Calculated properties

| formula | space group | case | theory | remark | atomic volume [A^3/atom] | measured |
|---|---|---|---|---|---|---|
| CsKMnH6 | No. 216 | - | DFT-PBEsol | - | 17.2 | - |
| manganese disulphide (MnS2) | No. 205 | FM state | DFT-PBEsol | - | 13.4 | - |
| ordered Si0.5Ge0.5 | No. 44 | ε_biax = -0.5% in the (010) plane | GFN1-xTB (tight binding) | - | 23.0 | - |
| CdZnHf2O6 | No. 146 | - | DFT-PBEsol | - | 12.1 | - |
| MnP-type NiSi | Pnma | +0.5% uniaxial strain along [010] | GFN1-xTB (tight binding) | doubtful: it relaxed to a cell whose proportions differ from the given one's by over 8% | 14.0 | unstrained NiSi (Pnma): volume 12.09 Å³/atom (diffraction) |
| zinc-blende InAs | F-43m | -2% biaxial strain in the (001) plane | GFN1-xTB (tight binding) | - | 27.8 | unstrained InAs (F-43m): volume 27.79 Å³/atom (diffraction) |
| TlAsS2 | No. 166 | - | PET-OMat-S (machine-learned potential) | - | 23.4 | TlAsS2 (P21/c): volume 25.73 Å³/atom (diffraction) |
| cadmium(II) telluride (CdTe) | - | under uniaxial strain of +0.5% in the [111] direction | DFT-PBEsol | - | 34.3 | unstrained CdTe (F-43m): volume 34.01 Å³/atom (diffraction) |
| Al2NP | No. 156 | at 5 GPa | DFT-r2SCAN | - | 14.4 | - |
| Ga2Al3N2As3 | No. 8 | - | BLYP | - | 19.0 | - |
| zincblende Sn0.5Ge0.5 | - | - | PET-OMat-S (machine-learned potential) | - | 30.0 | - |
| TiWO5 | No. 51 | - | DFT-PBE | - | 12.1 | - |
| Ca2ZnN2 | No. 139 | under uniaxial strain of -2.4% in the [110] direction | optB88-vdW | - | 15.7 | unstrained Ca2ZnN2 (I4/mmm): volume 16.26 Å³/atom (diffraction) |
| LiNiP | No. 129 | - | BLYP | - | 14.4 | - |
| GaAl3N4 | Cm | -0.5% biaxial strain in the (001) plane | PET-MAD-S 1.6 (machine-learned potential) | - | 10.6 | - |
| Al4N2AsSb | No. 111 | - | rSCAN | - | 16.5 | - |
| AuSb4 | No. 68 | - | PET-MAD-S 1.6 (machine-learned potential) | doubtful: it relaxed to a cell whose proportions differ from the given one's by over 8% | 27.0 | - |
| Sr5Al9 | No. 166 | - | PET-OMAD-S (machine-learned potential) | - | 24.5 | volume 25.47 Å³/atom (diffraction) |
| Mg3PAs | No. 25 | ε_biax = +1% in the (001) plane | PBE+D3 | - | 23.2 | - |
| PbSi4C3Ge2 | No. 160 | - | rev-vdW-DF2 | - | 15.3 | - |
| B2NSb | P-6m2 | - | r2SCAN+rVV10 | - | 15.6 | - |
| HfTiV2O8 | No. 35 | - | MACE-MPA-0 (machine-learned potential) | - | 11.1 | - |
| Au2Ge | No. 194 | - | PET-OMat-S (machine-learned potential) | - | 18.5 | - |
| ordered Ta0.5Nb0.5N | No. 156 | - | DFT-PBEsol | - | 12.8 | - |
| KLaSn2O6 | P4/mmm | - | DFT-PBEsol | - | 13.4 | - |
| rocksalt hafnium(IV) carbide | - | at 3 GPa | revTPSS | - | 12.2 | - |
| PdCuNiSn | Pmn21 | - | MACE-MPA-0 (machine-learned potential) | - | 14.5 | - |
| TaPt2S4Se2 | No. 164 | - | PBE+D3(BJ) | - | 19.1 | - |
| A15 V3Pb | - | - | DFT-r2SCAN | - | 15.6 | volume 15.04 Å³/atom (diffraction) |
| scandium trichloride (ScCl3) | No. 148 | ε_biax = +4.5% in the (0001) plane | PBE+D3(BJ) | doubtful | 27.8 | unstrained ScCl3 (R-3): volume 26.11 Å³/atom (293 K, diffraction) |
| ordered In0.5Ga0.5S | No. 187 | - | PBEsol+D3 | - | 23.0 | - |
| PdAu6Cu2Sn3 | No. 164 | at 6 GPa | DFT-r2SCAN | - | 17.0 | - |